{"compound": "In2PdPtLa", "space_group": "P4/nmm", "method": "PBEsol", "E_form [eV/atom]": -0.71}
{"compound": "SnGeSi", "space_group": "P-3m1", "method": "MS2", "remark": "doubtful: it includes the strain energy of another functional's geometry", "E_form [eV/atom]": 0.16}
{"compound": "NbHf3C2N2", "space_group": "R3m", "method": "PET-OMat-S (machine-learned potential)", "E_form [eV/atom]": -1.29}
{"compound": "HfSe2", "space_group": "Pca2_1", "method": "LDA", "remark": "doubtful: it includes the strain energy of another functional's geometry", "E_form [eV/atom]": -1.21}
{"compound": "Al2GaSe3", "space_group": "C2/m", "method": "SevenNet-0+D3(BJ) (machine-learned potential)", "E_form [eV/atom]": -0.63}
{"compound": "AlV2C MAX phase", "space_group": "P6_3/mmc", "method": "MACE-MPA-0 (machine-learned potential)", "E_form [eV/atom]": -0.54, "lab value": "formation enthalpy -188 kJ/mol (give or take 0.037, at 298 K, from a reaction's equilibrium temperature)"}
{"compound": "SnGaZn2", "space_group": "Pmma", "method": "MS-PBEl", "remark": "doubtful: it includes the strain energy of another functional's geometry", "E_form [eV/atom]": 0.08}
{"compound": "Pd7Ti", "space_group": "P-6m2", "method": "PET-OMat-S (machine-learned potential)", "E_form [eV/atom]": -0.35}
{"compound": "Ni7Sb", "space_group": "Fm-3m", "method": "PBEsol", "E_form [eV/atom]": -0.05}
{"compound": "NiPt2Ti3Si3", "space_group": "P3m1", "method": "LDA", "remark": "doubtful: it includes the strain energy of another functional's geometry", "E_form [eV/atom]": -0.90}
{"compound": "Ag3SbTe4", "space_group": "C2/m", "method": "PET-MAD-S 1.6 (machine-learned potential)", "E_form [eV/atom]": -0.07}
{"compound": "Ge3PbC4", "space_group": "Pm", "method": "PBEsol", "E_form [eV/atom]": 0.88}